1. BaRaSe2 [Pmmm, no. 47], superlattice with a 3 + 3 repeat: DFT (PBEsol) static permittivity 14.1
2. CsRb2Ir3O6 [Cm, no. 8]: DFT (PBEsol) volume 14.2 Å³/atom
3. H2HgF4 [C2/m, no. 12]: DFT (LDA) theoretical band gap 2.40 eV
4. Sc4YAl3N8 [R3m]: hybrid DFT (HSE06) energy of formation -1.65 eV/atom
5. La3Sn [Pm-3m, no. 221]: hybrid DFT (HSE06) density of states within about 0.2 eV of the Fermi level 1.063 states/eV per atom
6. LaLuNb2O8 [Cm], +2% biaxial strain in the (001) plane, other dimensions held: HISS theoretical band gap 4.96 eV
7. FrAgCu2Se2 [C2/m, no. 12]: r2SCAN+D3(BJ) energy of formation -0.44 eV/atom
8. LiSnAs [R-3m, no. 166]: hybrid DFT (HSE06) (remark: doubtful: it includes the strain energy of another functional's geometry) energy of formation -0.40 eV/atom
9. LaScPt2Ga2 [P-3m1, no. 164]: SCAN+rVV10 density of states within about 0.2 eV of the Fermi level 0.593 states/eV per atom
10. Cd2GeSiAs4 [I-4, no. 82]: DFT (PBEsol) energy of formation -0.08 eV/atom
11. ZnCu6Si [P-6m2, no. 187]: DFT (r2SCAN) density of states within about 0.2 eV of the Fermi level 0.281 states/eV per atom
12. Sr2FeAuO6 [R-3, no. 148]: DFT (PBEsol) (remark: not the ground state) net moment 0.36 μB/atom
13. dicalcium cuprate [Immm, no. 71], -3% strain applied along the [100] axis: MS2 density of states within about 0.2 eV of the Fermi level 0.116 states/eV per atom
14. Ag4Au2TaNbSe3S5 [Pm, no. 6]: mTASK (remark: doubtful) mean electron mass 2.07 m_e
15. gallium tantalate [F-43m, no. 216]: r2SCAN+D3(BJ) volume 24.9 Å³/atom
16. RbKZn2P2 [P-3m1]: SevenNet-0 (machine-learned potential) lowest optical phonon at the zone centre (negative if imaginary) 45.74 cm⁻¹
17. Ag2SnBr6 [R-3, no. 148], at a pressure of 4 GPa: HSE06+D3 theoretical smallest direct gap 2.468 eV
18. PdPtAuCu2 [Cm, no. 8]: LDA (VWN) density of states within about 0.4 eV of the Fermi level 0.597 states/eV per atom
19. Ba2ZnO3 [Pnma, no. 62]: MACE-MPA-0+D3(BJ) (machine-learned potential) bulk modulus 72 GPa
20. AgPd [P4/mmm, no. 123], superlattice with a 3 + 3 repeat: DFT (PBEsol) resistivity times mean free path, ρλ (along c) 15.12 10⁻¹⁶ Ω m²
21. NbAl [P21/m, no. 11]: r2SCAN+rVV10+SOC volume 16.6 Å³/atom
22. RbAg2AuS2 [C2/m, no. 12], under biaxial strain of +1.6% in the (010) plane, other dimensions fixed: hybrid DFT (HSE06) theoretical band gap 2.63 eV
23. CsPbO6I [P312]: DFT (PBEsol) (remark: without LO-TO splitting) top optical phonon 649 cm-1
24. iridium: DFT (PBEsol) density of states within about 0.2 eV of the Fermi level 0.913 states/eV per atom, mean Fermi velocity 7.899 10⁵ m/s, Drude plasma energy (mean over directions) 10.71 eV, resistivity times mean free path, ρλ (mean over directions) 3.699 10⁻¹⁶ Ω m²; vs observed: Ir (Fm-3m): product of resistivity and mean free path 3.8 10⁻¹⁶ Ω m² (film, 295 K, by Fuchs' model, Fuchs-Sondheimer fit of resistivity against thickness)
25. zirconium diselenide [R-3m, no. 166]: rVV10 volume 26.3 Å³/atom
26. ZrWN2 [P-6, no. 174]: hybrid DFT (HSE06) theoretical band gap 0.00 eV
27. half-Heusler HfPtGe [F-43m], +0.8% biaxial strain in the (111) plane: B3PW91 theoretical smallest direct gap 2.151 eV
28. antifluorite magnesium silicide, +1% strain applied along the [111] axis: vdW-DF3-opt2 energy relative to the unstrained cell 0.676 meV/atom, uniaxial stress, positive in tension 1.038 GPa
29. CsLiAg2Br4 [I222, no. 23]: BLYP mean electron mass 0.55 m_e
30. LiSeS7 [Cm]: r2SCAN+D3(BJ) lowest optical phonon at the zone centre (negative if imaginary) -71.01 cm⁻¹
31. TiSn2Se6 [C2/m, no. 12], -2% biaxial strain parallel to (001): hybrid DFT (HSE06) (remark: doubtful) theoretical smallest direct gap 0.899 eV
32. caesium hexafluorobromate [R-3m, no. 166], under biaxial strain of +2.25% in the (11-20) plane, other dimensions fixed: HISS+SOC theoretical smallest direct gap 5.827 eV, energy relative to the unstrained cell 1.159 meV/atom, mean in-plane stress, positive in tension 0.383 GPa